Calculated properties

KTl2ScF6 (R-3, No. 148) by r2SCAN => volume 18.1 Å³ per atom
Sr2GeTcO6 (P2/c, No. 13) by r2SCAN => volume 11.7 Å³ per atom
Li2CoAlO4 (C2/m, No. 12) by r2SCAN+U => volume 8.0 Å³ per atom
Fe2(NH3)2O3 (R32, No. 155) by r2SCAN => volume 9.7 Å³ per atom
ScZrSi2 (P2_1/m, No. 11) by r2SCAN => volume 17.8 Å³ per atom
TiVNi (Cmcm), no spin by r2SCAN => volume 13.5 Å³ per atom
Ba3V4O12 (Cmm2, No. 35) by r2SCANh => volume 13.2 Å³ per atom
MgB2O4 (C2/c, No. 15) by r2SCAN => volume 7.8 Å³ per atom
Re8In2P (P4/mmm) by r2SCAN => volume 15.9 Å³ per atom
Li2PdO2 (Immm, No. 71) by HSE06 => volume 10.3 Å³ per atom [experimental value: volume 10.41 Å³/atom (diffraction)]
La2BiI (P63/mmc) by PBE => volume 36.6 Å³ per atom
LaP3O9 (C222_1, No. 20) by r2SCAN => volume 14.0 Å³ per atom [experimental value: volume 13.90 Å³/atom (diffraction)]
Rb2LiGaF6 (P-3m1, No. 164) by r2SCAN => volume 15.0 Å³ per atom [experimental value: Rb2LiGaF6 (R-3m): volume 14.17 Å³/atom (diffraction)]
PuS (R-3m, No. 166) by r2SCAN => volume 22.2 Å³ per atom [experimental value: PuS (Fm-3m): volume 21.27 Å³/atom (diffraction)]
Li2Mn2BiAs (P4/nmm, No. 129) by r2SCAN+rVV10 => volume 19.8 Å³ per atom
Cu2BI5 (P1, No. 1), no spin by HSE06+D3 => volume 28.5 Å³ per atom
CsAg2PS4 (I222, No. 23) by r2SCAN+rVV10 => volume 25.1 Å³ per atom
Dy2O3 (P6322) by r2SCAN => volume 15.2 Å³ per atom [experimental value: Dy2O3 (Ia-3): volume 15.01 Å³/atom (diffraction)]
RbFeO2 (P41212) by r2SCAN+U => volume 17.3 Å³ per atom [experimental value: RbFeO2 (Pbca): volume 16.86 Å³/atom (298 K, diffraction)]
CaB2O4 (C2) by r2SCAN => volume 9.0 Å³ per atom [experimental value: CaB2O4 (Pccn): volume 10.35 Å³/atom (diffraction)]
NaLaMgH6 (P3, No. 143) by r2SCAN => volume 11.1 Å³ per atom
BaTiS3 (P6_3/mmc, No. 194) by r2SCAN+rVV10 => volume 22.6 Å³ per atom
TmNi3Be2 (P6/mmm, No. 191) by PBE => volume 12.2 Å³ per atom
KRuS2 (I-42d, No. 122) by r2SCAN => volume 23.9 Å³ per atom
CaCrF6 (R-3, No. 148) by r2SCAN => volume 14.3 Å³ per atom [experimental value: volume 14.54 Å³/atom (diffraction)]
BaV2As2 (I4/mmm, No. 139) by PBEsol => volume 20.4 Å³ per atom
CaNi2Pt3 (P6/mmm, No. 191) by r2SCAN => volume 16.4 Å³ per atom
RbCoO2 (P2_1/c, No. 14) by r2SCAN+U => volume 17.6 Å³ per atom
Ba3Si2O4Te3 (R3m, No. 160) by HSEsol => volume 24.7 Å³ per atom
Y2Th5O13 (P1, No. 1) by r2SCAN => volume 15.0 Å³ per atom
NaLi5O3 (Amm2, No. 38) by r2SCAN => volume 8.8 Å³ per atom
Ba6Pb2O (P4/mnc, No. 128) by r2SCAN+rVV10 => volume 38.9 Å³ per atom